Compound	Symmetry	Case	Functional	Result	experiment
CsCl-type IrY	-	-	TPSS	computed band gap 0.00 eV	-
iridium oxide (IrO2)	#136	under an applied pressure of 12 GPa	DFT (PBEsol)	B0 357 GPa	-
beta-Zn2BaP2	-	-	DFT (PBEsol)	atomic volume 20.4 A^3/atom	volume = 21.37 Å³/atom (diffraction)
AgMo intermetallic	#129	-	PET-OMAD-S (machine-learned potential)	min. optical phonon freq. at Γ (imag. as negative) 84.22 1/cm	-
AlBPSb	#156	+0.8% [0001] uniaxial strain	PBE0	computed minimum direct band gap 2.760 eV	-
cubic Ca3PCl3	-	+3% biaxial strain in (001), no Poisson relaxation	HSE06@PBE	computed minimum direct band gap 2.965 eV	-
Cu	#225	under biaxial strain of -1.6% in the (001) plane	DFT (r2SCAN)	basal-plane resistivity scaling figure of merit (ρ0λ) 6.558 10⁻¹⁶ Ω m²; ρ0 × λ (∥ c) 6.437 10⁻¹⁶ Ω m²; strain energy 2.727 meV atom⁻¹; mean in-plane stress σ∥ (positive = tensile) -2.598 GPa	-
δ-NbH2	-	-	PET-OMAD-S (machine-learned potential)	C11 184.6 GPa; C12 193.2 GPa; C44 26.25 GPa	-
MoRuSi	F-43m	-	rev-vdW-DF2	formation energy -0.18 eV per atom	-
rutile SnO2	-	under biaxial strain of +0.75% in the (001) plane	mBJ	electron effective mass m* 0.29 m_e	unstrained SnO2 (P42/mnm): electron mass = 0.3 m_e (density-of-states)
zinc blende SiC	-	under biaxial strain of +4.5% in the (110) plane	RPBE	electron effective mass m* 0.31 m_e	unstrained SiC (zincblende, F-43m): electron mass = 0.31 m_e
niobium arsenide (NbAs)	#194	-	SCAN	DOS near EF (about ±0.2 eV) 0.446 states/eV per atom; mean Fermi velocity ⟨vF⟩ 2.700 10⁵ m/s	-